Simulation summary

Formula; Symmetry; experiment; Functional; Remark; B/G ratio; Longitudinal speed of sound [km/s]; Shear wave velocity [km/s]; v_m [km/s]; Debye temp. [K]; Glass limit of κ_lat [W/mK]
Sr-Mg-Sn compound SrMgSn₃; I4̄m2; -; r2SCAN meta-GGA; metallic, and in good metals electrons carry most of the heat; 8.09; 2.96; 0.96; 1.10; 105; 0.28
CdI2-type VCl2; P-3m1; -; r2SCAN+U+rVV10; -; 1.75; 3.78; 2.15; 2.39; 256; 0.58
Ba₂SrYS₄ (barium strontium yttrium sulfide); P2/m; -; r2SCAN+rVV10; metallic, and in good metals electrons carry most of the heat; 1.67; 4.98; 2.87; 3.19; 315; 0.65
hureaulite (Mn₅(HPO₄)₂(PO₄)₂·4H₂O); -; -; r2SCAN+U; -; 2.17; 6.45; 3.45; 3.85; 537; 1.6
Ba-Zn-Al-Sn compound Ba₂Zn₄Al₃Sn; P4̄m2; -; r2SCAN meta-GGA; metallic, and in good metals electrons carry most of the heat; 1.67; 4.20; 2.42; 2.69; 281; 0.62
La3Pd2PtIn3; P-62m; -; r2SCAN meta-GGA; metallic, and in good metals electrons carry most of the heat; 3.64; 3.59; 1.61; 1.81; 187; 0.45
Ca-Au-Sn compound Ca₄Au₃Sn; R3̄m; -; r2SCAN meta-GGA; metallic, and in good metals electrons carry most of the heat; 1.96; 3.40; 1.87; 2.09; 214; 0.47
FeCoSi2; Cm; -; r2SCAN meta-GGA; metallic, and in good metals electrons carry most of the heat; 1.71; 7.90; 4.53; 5.03; 683; 2.0
RhOF; Pmmn; -; r2SCAN+rVV10; -; 1.59; 4.99; 2.92; 3.24; 429; 1.2
La-Rh-Pd compound La₄Rh₂Pd; I4̄2d; -; r2SCAN meta-GGA; metallic, and in good metals electrons carry most of the heat; 3.68; 3.21; 1.44; 1.62; 161; 0.38
CuAuO₂ (copper gold oxide); C2/m; -; r2SCAN meta-GGA; metallic, and in good metals electrons carry most of the heat; 2.35; 3.55; 1.85; 2.07; 264; 0.74
Sr-Ag-Au compound SrAg₃Au; I4mm; -; r2SCAN meta-GGA; metallic, and in good metals electrons carry most of the heat; 4.30; 3.08; 1.30; 1.47; 154; 0.39
Sc-Ru-Ir-Sn compound ScRuIrSn; F4̄3m; -; r2SCAN meta-GGA; metallic, and in good metals electrons carry most of the heat; 1.82; 5.43; 3.06; 3.40; 399; 1.0
SrCuAs₂O₇; P2₁/c; -; r2SCAN meta-GGA; -; 1.93; 4.84; 2.68; 2.99; 373; 1.0
Ni3B; I-4; -; r2SCAN meta-GGA; metallic, and in good metals electrons carry most of the heat; 3.36; 6.53; 3.02; 3.40; 485; 1.6
Sc-Hf-Pt compound Sc₂HfPt₉; P4/mmm; -; r2SCAN meta-GGA; metallic, and in good metals electrons carry most of the heat; 2.24; 4.54; 2.40; 2.68; 318; 0.82
Ba₂ScWO₆ (barium scandium tungsten oxide); R3̄m; -; r2SCAN+U; -; 2.94; 5.72; 2.77; 3.11; 386; 1.1
Y₈Te₄Se₃S; R3̄m; -; r2SCAN+rVV10; metallic, and in good metals electrons carry most of the heat; 2.14; 4.54; 2.44; 2.72; 274; 0.60
SrRhZnSn2; P4/nmm; -; r2SCAN meta-GGA; metallic, and in good metals electrons carry most of the heat; 3.36; 3.78; 1.74; 1.96; 205; 0.50
Fe2SiO4; R-3; "Fe2SiO4 (Pnma): transverse speed of sound = 3.402 km/s (295 K, Voigt-Reuss-Hill average of measured elastic constants), mean speed of sound = 3.786 km/s (measured elastic constants); Fe2SiO4 (olivine structure, Pnma): longitudinal speed of sound = 6.5 km/s (polycrystal, bulk density 4.287 g/cm3); Fe2SiO4 (olivine, Pnma): Debye temperature = 511.2 K (298 K, from elastic constants, from Hill average of measured single-crystal elastic constants, resonance)"; r2SCAN+U; -; 3.05; 7.73; 3.69; 4.15; 574; 1.8
Ca-Pd-Al compound CaPd₂Al₄; P4₂/mnm; -; r2SCAN meta-GGA; metallic, and in good metals electrons carry most of the heat; 3.96; 5.25; 2.28; 2.58; 295; 0.81
orthorhombic ZnAs; -; -; r2SCAN meta-GGA; -; 1.64; 4.69; 2.72; 3.02; 334; 0.78
Cu₁₁Mg₄O₁₅ (copper magnesium oxide); Pm; -; r2SCAN meta-GGA; -; 1.77; 5.77; 3.27; 3.64; 503; 1.5
PtGeS₄; P2/m; -; r2SCAN+rVV10; -; 1.47; 3.94; 2.35; 2.60; 288; 0.66
Zr-Pt-Zn compound ZrPt₆Zn₅; Cmmm; -; r2SCAN meta-GGA; metallic, and in good metals electrons carry most of the heat; 2.79; 4.40; 2.17; 2.43; 295; 0.80
La-Y-Mg compound LaYMg₂; P4/mmm; -; r2SCAN meta-GGA; metallic, and in good metals electrons carry most of the heat; 1.72; 4.15; 2.38; 2.64; 254; 0.52
Sr₂AgAu₄Ge₃ (strontium silver gold germanide); P4̄m2; -; r2SCAN meta-GGA; metallic, and in good metals electrons carry most of the heat; 4.13; 3.29; 1.41; 1.59; 170; 0.44
BaSn₂O₂(OH)₂; P2₁/m; -; r2SCAN+rVV10; -; 2.48; 3.18; 1.63; 1.82; 214; 0.56
PdGeS; Pca2₁; -; r2SCAN meta-GGA; -; 1.87; 5.47; 3.06; 3.41; 392; 0.97
HfNbP (hafnium niobium phosphide); Pnma; -; r2SCAN meta-GGA; metallic, and in good metals electrons carry most of the heat; 1.73; 5.75; 3.28; 3.65; 425; 1.0
palmierite-type Sr₃(PO₄)₂; -; -; r2SCAN meta-GGA; -; 1.95; 5.99; 3.30; 3.68; 469; 1.3
Ni₉Si₂Sb; P4/mmm; -; r2SCAN meta-GGA; metallic, and in good metals electrons carry most of the heat; 2.15; 6.36; 3.40; 3.80; 507; 1.5